Computed values

* B19 PtV, +3.6% strain applied along the [100] axis: r2SCAN volume 14.3 Å³ per atom [expt.: unstrained PtV (P4/mmm): volume 14.08 Å³/atom (diffraction)]
* monoclinic In4Bi4Se8TeS3 (Pm, No. 6): PET-MAD-S 1.6+D3(BJ) (machine-learned potential) lowest optical phonon at the zone centre (negative if imaginary) 14.21 cm⁻¹